BSiAsN4 (space group R3, no. 146) by TM => atomic volume 13.0 Å³ per atom
cubic Hf3N4 (space group I-43d, no. 220), ε_[110] = +1.5%, uniaxial by PET-MAD-S 1.6 (machine-learned potential) => atomic volume 10.9 Å³ per atom [expt.: unstrained Hf3N4 (I-43d): volume = 10.75 Å³/atom (diffraction)]
hafnium telluride HfTe (space group P-6m2, no. 187), pressurized to 8 GPa by DFT-LDA => atomic volume 20.9 Å³ per atom
Rh2PtCu2Al3 (space group Cmm2) by r2SCAN meta-GGA => atomic volume 13.4 Å³ per atom
Ge7C (space group Amm2, no. 38), (001) biaxial strain, ε = +0.8% by r2SCAN meta-GGA => atomic volume 20.2 Å³ per atom
Ti2Si3C5 (space group I-4m2, no. 119) by r2SCAN meta-GGA => atomic volume 11.4 Å³ per atom
AlB2-type MnB2, ε_[1-100] = -0.75%, uniaxial by HSE06 hybrid DFT => atomic volume 8.2 Å³ per atom [expt.: unstrained MnB2 (P6/mmm): volume = 7.92 Å³/atom (diffraction)]
Rb2SeCl4IBr (space group I4mm), -1.2% biaxial strain in the (110) plane by SCAN+rVV10 => atomic volume 30.0 Å³ per atom
La2W4PbSiGe2C2 (space group I4mm) by rev-vdW-DF2 => atomic volume 17.8 Å³ per atom
intermetallic Cr2Ga (space group I4/mmm, no. 139) by DFT (PBEsol) => atomic volume 12.1 Å³ per atom
barium zinc indium germanide BaZnIn2Ge (space group Imm2, no. 44) by HSE06 hybrid DFT => atomic volume 26.3 Å³ per atom
Mg5S4Te (space group I-4m2, no. 119), (001) biaxial strain, ε = -1% by DFT-LDA => atomic volume 24.2 Å³ per atom